First-principles data

1. Ga₄AlAs₃Sb₂ (#44), at a pressure of 2 GPa: MACE-MPA-0 (machine-learned potential) mean atomic volume 25.1 Å³/atom
2. Tl₅AgO₂Te (#123): r2SCAN mean atomic volume 29.5 Å³/atom
3. Sn₄GeSiC₂ (#6), at a pressure of 8 GPa: r2SCAN mean atomic volume 20.2 Å³/atom
4. In₂SnSTe₂ (#156): PBEsol mean atomic volume 27.3 Å³/atom
5. RuAgF₆ (#148), -1.2% [0001] uniaxial strain: HSE06 mean atomic volume 17.2 Å³/atom
6. Pt₅GaAs (#123): r2SCAN mean atomic volume 15.8 Å³/atom
7. C₁₆H₆S₆ (#15), at a pressure of 2 GPa: rVV10 mean atomic volume 11.5 Å³/atom [expt.: C16H6S6 (C2/c) at ambient pressure: volume 12.73 Å³/atom (160 K, diffraction)]
8. LaMgPO (#166): r2SCAN mean atomic volume 19.8 Å³/atom
9. Nb₅MoSn₂ (#115): PBEsol mean atomic volume 17.8 Å³/atom
10. Zn2Hf2GeO8 (C2/m): PBEsol mean atomic volume 11.9 Å³/atom
11. Au2InPd7Sn2 (Cm), at 10 GPa: PET-MAD-S 1.6 (machine-learned potential) mean atomic volume 15.7 Å³/atom
12. LiTmNiSn (#216): PET-OMat-S (machine-learned potential) mean atomic volume 17.1 Å³/atom
13. SnNbPt₂Se₈ (#10): rVV10 mean atomic volume 24.0 Å³/atom
14. VMn₂ (#227): r2SCAN mean atomic volume 11.6 Å³/atom
15. V₂RhCo (#123): r2SCAN mean atomic volume 12.4 Å³/atom
16. Sc8SnSi3N2 (Amm2): PBEsol mean atomic volume 18.1 Å³/atom
17. CoPtNi₃Al₃ (#38), +1% isotropic strain within the (010) plane: PBEsol mean atomic volume 12.1 Å³/atom
18. 3R-Lu₂CCl₂: PET-MAD-S 1.6+D3(BJ) (machine-learned potential) mean atomic volume 20.0 Å³/atom
19. CN₂OSe₂ (#19): r²SCAN+D3(BJ) mean atomic volume 18.2 Å³/atom
20. Co₃Pd₅ (#10): MACE-MPA-0 (machine-learned potential) (remark: not the ground state) mean atomic volume 14.0 Å³/atom
21. Cd₃HgSeS₃ (#44): Stillinger-Weber (force field) mean atomic volume 25.6 Å³/atom
22. ordered AlAs₀.₈Sb₀.₂ (#82), +2.25% [001] uniaxial strain: r2SCAN mean atomic volume 24.3 Å³/atom
23. ZrCuSn (#62): TM mean atomic volume 18.3 Å³/atom
24. Na₄GaCl₅ (#12), +1% isotropic strain within the (001) plane: PBEsol mean atomic volume 23.1 Å³/atom